{"formula": "MnNi3", "sg": "R-3m", "xc": "MEAM (force field)", "volume [Å³/atom]": 11.3, "measured": "MnNi3 (Pm-3m): volume = 11.60 Å³/atom (diffraction)"}
{"formula": "MoSi2C3", "sg": "#186", "case": "C-site P (P_C) (next to 3 Mo and 1 Si), sublattice concentration 1/24", "xc": "hybrid DFT (HSE06)", "density of states within about 0.4 eV of the Fermi level [states/eV per atom]": 0.221}
{"formula": "MoW2TaP4", "sg": "#187", "case": "P-site Cl (Cl_P) (next to 3 Ta and 3 W), sublattice concentration 1/16", "xc": "DFT (r2SCAN)", "substitution energy [eV]": 3.10}
{"formula": "Co3LuB2", "sg": "#191", "xc": "optB88-vdW", "density of states within about 0.4 eV of the Fermi level [states/eV per atom]": 0.601}
{"formula": "FePt2Zn", "sg": "P4/mmm", "xc": "PBEsol+DMFT", "largest lasting moment of a d shell in the paramagnet [μB]": 2.769, "largest instantaneous moment of a d shell [μB]": 2.933}
{"formula": "InGa2Al5N8", "sg": "Pmm2", "case": "neutral N vacancy (site 3 of 6), 32-atom cell", "xc": "hybrid DFT (HSE06)", "theoretical widest gap near the Fermi level [eV]": 2.345, "theoretical gap between filled and empty levels [eV]": 0.000}
{"formula": "beta-Ge3N4", "case": "N-site Si (Si_N) (site 2 of 2), sublattice concentration 1/16", "xc": "MS1", "theoretical widest gap near the Fermi level [eV]": 2.086, "theoretical gap between filled and empty levels [eV]": 0.000}
{"formula": "AuCs5P2", "sg": "#166", "xc": "DFT (PBEsol)", "remark": "doubtful", "static dielectric constant": 18.8}
{"formula": "VMoS4", "case": "S-site As (As_S) (next to 2 Mo and 1 V) in a sheet, sublattice concentration 1/24", "xc": "DFT (PBEsol)", "remark": "doubtful", "work function [eV]": 5.89}
{"formula": "Sc2PbZrO6", "sg": "Pmn21", "xc": "PBE0", "theoretical widest gap near the Fermi level [eV]": 4.995, "theoretical gap between filled and empty levels [eV]": 4.995}
{"formula": "Ni2PdPt", "sg": "#8", "case": "neutral Pt monovacancy (V_Pt), 36 atoms per supercell, pure elements as reference", "xc": "DFT (r2SCAN)", "formation energy [eV]": 1.61}
{"formula": "Al2Au3NiZr2", "sg": "#156", "case": "neutral Zr monovacancy (V_Zr) (next to 6 Al, 7 Au and 1 Ni), 32 atoms per supercell, pure elements as reference", "xc": "DFT (PBEsol)", "formation energy [eV]": 2.92}
{"formula": "trirutile Bi2MgO6", "case": "(0 0 1) surface plane, film thickness 4.9 Å", "xc": "evGW0@r2SCAN", "theoretical smallest direct gap [eV]": 4.224, "measured": "Bi2MgO6 (P42/mnm): band gap = 1.8 eV (approximate, n-type conducting)"}
{"formula": "CaLa4N4", "sg": "I4/m", "case": "(001) surface, 5.3 Å film", "xc": "PET-OMat-S (machine-learned potential)", "surface energy [J/m2]": 0.22}
{"formula": "SnRh2", "sg": "#62", "case": "(1 1 0) surface plane, film thickness 10.0 Å", "xc": "HSE12", "remark": "doubtful: it includes the strain energy of another functional's geometry", "surface energy [J/m2]": 1.82}
{"formula": "NaK2I3", "sg": "#71", "case": "(1 0 0) surface plane, film thickness 4.8 Å", "xc": "DFT (PBEsol)", "ionization potential [eV]": 5.90}